First-principles data

When ordered Hf<sub>0.5</sub>Ti<sub>0.5</sub>Mn<sub>2</sub> (F-43m, #216) is calculated with optB88-vdW, the density of states within about 0.4 eV of the Fermi level is 1.268 states/eV per atom, the spin polarisation near the Fermi level is 24.64 % and the largest spin moment on one atom is 0.815 μB.

When the neutral point defect Mo<sub>Pd</sub> in MoPd<sub>4</sub> (I4/m, #87) (simulation box of 30 atoms) is calculated with HISS, the density of states within about 0.4 eV of the Fermi level is 0.532 states/eV per atom.

When the point defect S<sub>Cl</sub> in Br<sub>5</sub>ClRb<sub>2</sub>Zr (I4mm, #107) (1-in-4 replacement) is calculated with hybrid DFT (HSE06) (remark: doubtful: it includes the strain energy of another functional's geometry), the substitution energy is 3.30 eV.

We ran DFT (r2SCAN) on the point defect N<sub>C</sub> (next to 3 Hf and 3 Ti) in C<sub>2</sub>Hf<sub>3</sub>S<sub>2</sub>Ti (P3m1, #156) (1-in-8 replacement) and found that its density of states within about 0.4 eV of the Fermi level is 0.257 states/eV per atom.

When the point defect Br<sub>Te</sub> in Hf<sub>2</sub>Te<sub>3</sub> (R-3, #148) (1-in-18 replacement) is calculated with DFT (r2SCAN), the density of states within about 0.4 eV of the Fermi level is 0.452 states/eV per atom.

When Mo<sub>15</sub>Sr (R-3m, #166) (distant pair) is calculated with DFT (r2SCAN), the shortest distance between the two Sr atoms is 5.295 Å.

We ran DFT (r2SCAN) on the point defect Zn<sub>Cu</sub> in AgCuIn<sub>4</sub> (Fmmm, #69) (1-in-4 replacement) and found that its substitution energy is 0.14 eV.

We ran r2SCAN+SOC on the neutral point defect Vac<sub>B</sub> in B<sub>2</sub>GaV<sub>5</sub> (I4/mcm, #140) (supercell size: 32 atoms, reference: pure elements) (remark: doubtful: it includes the strain energy of another functional's geometry) and found that its formation energy is 3.61 eV.

We ran DFT (PBEsol) on the (110) face of FeMnSnTa (F-43m, #216) (thickness t = 10.7 Å) and found that its magnetic moment is 0.39 μB per atom.

When the (100) face of Ca<sub>2</sub>InPt<sub>2</sub> (C2/c, #15) (thickness t = 4.8 Å) is calculated with r2SCAN+SOC (remark: doubtful: it includes the strain energy of another functional's geometry), the surface energy is 1.05 J/m².

When the (100) face of Fe<sub>4</sub>Pd<sub>3</sub>Pt<sub>2</sub> (C2/m, #12) (thickness t = 16.0 Å) is calculated with hybrid DFT (HSE06) (remark: doubtful), the spin polarisation near the Fermi level is -30.57 %.

We ran HLE17 on C<sub>3</sub>NH<sub>5</sub>Br (P-1, #2) (remark: doubtful) and found that its electron effective mass is 3.90 electron masses.

We ran HISS on Al<sub>16</sub>Ir<sub>7</sub>Ti<sub>6</sub> (Fm-3m, #225) and found that its density of states within about 0.4 eV of the Fermi level is 0.393 states/eV per atom.

We ran DFT (LDA) on AuY (P2<sub>1</sub>/m, #11) and found that its volume is 22.2 Å³ per atom. Experiment gives AuY (Pm-3m) a volume of 22.54 Å³/atom (diffraction).

When the point defect In<sub>Sc</sub> (site 1 of 2) in S<sub>2</sub>Sc<sub>3</sub>Si (C2/m, #12) (1-in-15 replacement) is calculated with PET-OMat-S (machine-learned potential), the substitution energy is 3.23 eV.

When AgBaSn<sub>6</sub> (P4/mmm, #123) is calculated with PET-MAD-S 1.6 (machine-learned potential), the volume is 30.3 Å³ per atom.